Computed values

| Formula | Space group | System | Functional | Remark | Result | measured |
|---|---|---|---|---|---|---|
| SnGeAs2Se2 | Pnna | - | r²SCAN+D3(BJ) | - | average nearest-neighbor distance around Sn (CN = 4) 2.591 Å | - |
| RbAgSe | P6_3/mmc | - | PET-MAD-S 1.6 (machine-learned potential) | - | atomic volume 29.8 Å³/atom | - |
| Fe2Sb2O7 | C2/m | on the lattice of Fe2As2O7 | PBEsol+SOC | - | net magnetization 0.75 μB per atom | - |
| Ag2Cu | P4/mmm | - | MACE-MPA-0 (machine-learned potential) | - | formation energy per atom 0.07 eV atom⁻¹ | - |
| Ga5P2As3 | I-4m2 | - | TM | - | calculated E_gap 1.28 eV | GaAs0.6P0.4 (alloy, F-43m): band gap 1.91 eV (300 K) |
| Ca2CdBi2 | Cmc2_1 | - | HSE12s | - | atomic volume 31.8 Å³/atom | - |
| WNbCu3Al3 | P4mm | - | PET-OMAD-S (machine-learned potential) | - | lowest optical phonon frequency at Γ (imaginary shown as negative) 99.93 cm-1 | - |
| RbScTe2 | R-3m | - | r2SCAN meta-GGA | - | unit-cell edge length a 4.332 Å; c 25.33 Å; volumetric mass density 4.666 g/cm3; avg. NN distance rNN 3.134 Å; shortest Te nearest-neighbour distance 2.971 Å; longest Te bond length in the first coordination shell 2.971 Å | - |
| Ba2V3O9 | P21 | +1% biaxial strain in the (001) plane | SevenNet-0 (machine-learned potential) | - | lowest optical phonon frequency at Γ (imaginary shown as negative) 46.16 cm-1 | - |
| ordered Al0.6In0.4As | Imm2 | - | PBE0 | - | calculated smallest direct gap 2.333 eV; Hill-averaged shear modulus GH 38.35 GPa; Young's modulus (Voigt–Reuss–Hill average) 97.11 GPa; ν_VRH 0.266; empirical Vickers hardness estimate 5.790 GPa; polycrystalline longitudinal sound velocity 5.131 km/s | - |
| ZrSnO4 | P21/c | - | PET-OMat-S (machine-learned potential) | - | atomic volume 12.9 Å³/atom | - |
| Cs2YSbTe4 | P2/m | - | DFT (PBEsol) | - | static relative permittivity 22.8 | - |
| SrPb2SnO | P4/mmm | - | MACE-MPA-0 (machine-learned potential) | - | Hill-averaged shear modulus GH 22.03 GPa; Young's modulus (Voigt–Reuss–Hill average) 58.11 GPa; highest zone-center phonon frequency of the computed cell 304.7 cm-1; ν_VRH 0.319; polycrystalline longitudinal sound velocity 3.185 km/s; polycrystalline transverse sound velocity 1.642 km/s | - |
| Sc6In3PN2 | C2/m | - | HSE06 hybrid DFT | - | near-Fermi-level density of states (DOS, window half-width ≈ 0.4 eV) 0.324 states/eV per atom | - |
| BaSrOsH6 | F-43m | - | HSE06 hybrid DFT | - | formation energy per atom -0.65 eV atom⁻¹ | - |
| ordered InAs0.4Sb0.6 | R3m | +1.5% biaxial strain parallel to (11-20) | r2SCAN meta-GGA | - | atomic volume 33.1 Å³/atom | - |
| La4Ni3O8 | I4/mmm | - | MACE-MPA-0 (machine-learned potential) | without LO-TO splitting | highest optical phonon frequency at Γ 397 cm-1 | - |
| CsRbS | P6_3/mmc | - | PET-OMAD-S (machine-learned potential) | - | Hill-averaged shear modulus GH 12.33 GPa; Young's modulus (Voigt–Reuss–Hill average) 30.48 GPa; elastic stiffness c11 41.63 GPa; elastic stiffness c12 23.96 GPa; elastic stiffness c13 9.15 GPa; elastic stiffness c33 21.87 GPa | - |
| RhPd | P-6m2 | - | TM | - | atomic volume 14.3 Å³/atom | - |
| Cd2YAsO6 | R3 | - | vdW-DF3-opt2 | - | directional harmonic mean hole mass ⟨1/mh*⟩⁻¹ 2.778 m_e | - |
| A15 Mo3Ir | - | - | AM05 | - | near-Fermi-level density of states (DOS, window half-width ≈ 0.2 eV) 1.094 states/eV per atom | - |
| Cu2HfTe3 | P21/m | - | DFT (PBEsol) | - | lowest optical phonon frequency at Γ (imaginary shown as negative) 35.14 cm-1 | - |
| ordered MoS1.25Se0.75 | Cm | - | r²SCAN+D3(BJ)-ATM | - | atomic volume 19.2 Å³/atom | - |
| InLiSn | F-43m | - | r2SCAN meta-GGA | - | resistivity ρ at 300 K 21.4 μΩ-cm | - |